Calculated properties

| compound | symmetry | system | expt. | functional | remark | result |
|---|---|---|---|---|---|---|
| SiO2 | Fddd, #70 | +0.5% biaxial strain parallel to (001) | - | DFT-PBEsol | - | directional harmonic mean hole mass ⟨1/mh*⟩⁻¹ 2.329 m₀; E_strain 0.209 meV per atom; mean in-plane normal stress in the tension-positive convention 0.656 GPa |
| TiCoCuNi | P4mm, #99 | - | - | PET-OMat-S (machine-learned potential) | - | volume 12.3 Å^3/atom |
| Ti3SiO8 | C2/m, #12 | -1% biaxial strain parallel to (001) | - | DFT (r2SCAN) | - | calculated minimum direct energy gap 2.084 eV |
| cubic perovskite KPbCl3 | - | - | - | DFT (r2SCAN) | - | conduction-band effective mass 0.28 m₀ |
| alpha-cristobalite GeO2 | P41212, #92 | +1.2% biaxial strain parallel to (001) | unstrained GeO2 (P42/mnm): volume 9.23 Å³/atom (diffraction) | PBE+D3(BJ) | - | volume 14.9 Å^3/atom |
| In3PAs2 | I-4m2 | - | - | LAK | - | volume 28.8 Å^3/atom |
| Li2SiO3 | Cmc21 | -1.2% biaxial strain in the (001) plane | - | DFT (LDA) | - | directional harmonic mean hole mass ⟨1/mh*⟩⁻¹ 2.476 m₀ |
| BaSrNCl | R3m, #160 | - | - | HSE06@PBE | - | calculated minimum direct energy gap 2.576 eV |
| WTeMoO9 | P3m1, #156 | [0001]–[1-100] shear strain: +4.5% | - | PBE0@PBE | - | calculated band gap 3.89 eV |
| InAlO3 | R3m, #160 | - | - | MACE-MPA-0 (machine-learned potential) | - | elastic stiffness c44 102.5 GPa; isotropic Poisson ratio (VRH) 0.297; polycrystalline P-wave velocity 7.186 km s⁻¹; S-wave velocity of the polycrystalline material 3.860 km s⁻¹; elastic Debye temperature θD 573.1 K |
| CsAuSe | Cmcm | +2.25% biaxial strain in the (001) plane, other dimensions held | - | DFT (r2SCAN) | - | conduction-band effective mass 0.39 m₀ |
| CdZn2Se3 | P3m1, #156 | under uniaxial strain of +0.5% in the [11-20] direction | - | Stillinger-Weber (force field) | - | volume 24.4 Å^3/atom |
| K2SnGeO4 | C2, #5 | - | - | DFT (LDA) | - | directional harmonic mean hole mass ⟨1/mh*⟩⁻¹ 2.781 m₀ |
| WMoS2Se2 | P-6m2, #187 | - | - | PBE+D3(BJ) | - | volume 18.5 Å^3/atom |
| HgCdTe2 | P-4m2, #115 | - | - | PBE+D3(BJ) | doubtful: it includes the strain energy of another functional's geometry | formation enthalpy -0.21 eV atom⁻¹ |
| Sr3HfTiO7 | I4mm, #107 | +2% biaxial strain parallel to (110), zero out-of-plane strain | - | LAK | - | calculated minimum direct energy gap 2.652 eV |